First-principles data

Crystal	Symmetry	Case	Theory	Remark	Result	measured
ordered Mg0.2Cd0.4Hg0.4Se	I-4m2, No. 119	-	HSE	-	calculated smallest valence-to-conduction band gap at the same k-point 0.958 eV	-
InRu2Ta	P4/mmm, No. 123	-	HSEsol	-	calculated E_gap 0.00 eV	-
ZnSnMg2O4	Pm, No. 6	substitutional Bi impurity at the Sn site, sublattice concentration 1/4	MACE-MPA-0 (machine-learned potential)	-	energy of substitution 0.59 eV	-
ordered W0.25Mo0.75S0.5Se1.5	Pm, No. 6	substitutional Ta impurity at the Mo site (site 2 of 3), sublattice concentration 1/6	mBEEF	doubtful: the moment doesn't fit the electron count, so bands are partly filled on this k-mesh	total spin magnetic moment of the cell 0.648 μB; largest local magnetic moment (spin contribution) 0.136 μB	-
WMn3O6	R3, No. 146	-	TASK	-	largest local magnetic moment (spin contribution) 4.581 μB	ordered moment 4.4 μB (Ni3TeO6-type, for Mn, 5 K, neutron powder diffraction)
Cs2NbBr2I4	I4/mmm	Bi substituting for Nb, 1 in 4	r²SCAN	-	a-axis length 8.295 angstrom; lattice parameter c 11.21 angstrom; mean dopant-site bond length (CN = 6) 3.012 angstrom; change in average atomic volume 2.721 %	-
Pt3Ba	R-3m, No. 166	substitutional Sr impurity at the Ba site, sublattice concentration 1/8	MACE-MPA-0 (machine-learned potential)	-	energy of substitution 0.01 eV	-
NbRhAl2	P4/mmm	-	LDA	-	near-Fermi-level density of states (DOS, window half-width ≈ 0.2 eV) 0.405 states/eV per atom; Fermi-surface average of vF 4.657 10⁵ m/s	-
Fe2Al	I41/amd	(110) surface, 3.8 Å film	HSE	-	near-Fermi-level density of states (DOS, window half-width ≈ 0.2 eV) 0.280 states/eV per atom; largest local magnetic moment (spin contribution) 3.114 μB	-
vanadium(II) sulfide	P-6m2, No. 187	neutral H interstitial, 36-atom supercell, S-rich conditions	HSE	doubtful: it includes the strain energy of another functional's geometry	defect formation enthalpy ΔHf 0.50 eV	-
Au4Nb	I4/m, No. 87	(101) facet, 10.5 Å thick film	HSE	-	vacuum work function 5.11 eV	-
ordered PbSnTe0.5Se1.5	Cm, No. 8	-	r2SCAN+rVV10	-	mean atomic volume 29.3 Å^3/atom	-
VTi3C2N2	P4/mmm, No. 123	substitutional Nb impurity at the vanadium site, sublattice concentration 1/4	SG4	-	near-Fermi-level density of states (DOS, window half-width ≈ 0.4 eV) 0.414 states/eV per atom	-
InCu5Au6	-	(001)-oriented film, ~13 Å thick ({110} of the parent cubic lattice), outermost Au replaced by Pt	HSE	-	near-Fermi-level density of states (DOS, window half-width ≈ 0.2 eV) 0.243 states/eV per atom	-
In3MoZr4	P4/mmm, No. 123	neutral Mo self-interstitial, 32 atoms per supercell, pure elements as reference	GGA-PBEsol	-	defect formation enthalpy ΔHf 2.96 eV	-
ZrIr2Zn	Fm-3m	(110) surface, 6.6 Å film	r2SCAN+SOC	doubtful	near-Fermi-level density of states (DOS, window half-width ≈ 0.2 eV) 0.590 states/eV per atom	-
CuMgP	P63mc, No. 186	(11-20) facet, 3.9 Å thick film	HSE	-	surface formation energy 1.03 J m⁻²	-
Pt2TiS2Se4	P-3m1, No. 164	neutral Se antisite on the S site, cell size N_atoms = 36	r2SCAN+D3(BJ)	-	near-Fermi-level density of states (DOS, window half-width ≈ 0.4 eV) 0.288 states/eV per atom	-
ordered Cd0.8Zn0.2S0.2Te0.8	Cm, No. 8	substitutional Bi impurity at the Te site (site 2 of 4), sublattice concentration 1/12	LDA	-	calculated E_gap (HOMO-LUMO) 0.000 eV; calculated largest gap near EF 0.242 eV	-
Zr4C3O	Cmmm, No. 65	neutral H interstitial, 32 atoms per supercell, pure elements as reference	GGA-PBEsol	-	defect formation enthalpy ΔHf 1.05 eV	-
monoclinic indium digermanate	-	-	HSE	-	calculated largest gap near EF 3.867 eV; calculated E_gap (HOMO-LUMO) 3.867 eV	band gap 4.43 eV
CuMn2Ge	P4/mmm, No. 123	neutral vacancy on the Ge sublattice, 32 atoms per supercell, pure elements as reference	MACE-MPA-0 (machine-learned potential)	-	defect formation enthalpy ΔHf 2.34 eV	-
Co7Fe	Fm-3m, No. 225	substitutional Al impurity at the Fe site, sublattice concentration 1/4	r²SCAN	-	energy of substitution -0.44 eV	-
Al5GaP4As2	P3m1, No. 156	neutral Al antisite on the As site (next to 4 Al), 36 atoms per supercell, pure elements as reference	BEEF-vdW	doubtful: it includes the strain energy of another functional's geometry	defect formation enthalpy ΔHf 3.72 eV	-
Na2KPO3S	Cm, No. 8	neutral S antisite on the P site, 32 atoms per supercell, pure elements as reference	MACE-MPA-0 (machine-learned potential)	-	defect formation enthalpy ΔHf 3.76 eV	-
IrLaMgGe2	-	(100)-oriented film, roughly 12 Å in thickness, outermost La sites occupied by Y	GGA-PBEsol	-	mean nearest-neighbor separation 2.616 angstrom; vertical distance between the top and bottom atoms 10.90 angstrom; substituent–host NN distance in the slab 3.002 angstrom	-
Al3BNP3	Cm, No. 8	(010) facet, 3.5 Å thick film	GGA-PBEsol	-	electron affinity 3.64 eV	-
HgCs2Te2	Ibam, No. 72	-	r²SCAN	-	mean atomic volume 47.0 Å^3/atom	-
Al4CuIr3	P4/mmm, No. 123	(110) facet, 4.2 Å thick film	HSE	-	vacuum work function 4.95 eV	-
ilmenite NiTiO3	R-3	-	GAM	not the ground state	calculated largest gap near EF 0.747 eV; calculated E_gap (HOMO-LUMO) 0.747 eV	-
ordered Ta0.5Nb1.5SnO6	P1, No. 1	-	HSE	-	calculated E_gap 2.72 eV	-
AlRh2Mg	Fm-3m, No. 225	neutral O interstitial, cell size N_atoms = 32	r²SCAN	-	largest displacement magnitude among host-lattice atoms 0.377 angstrom	-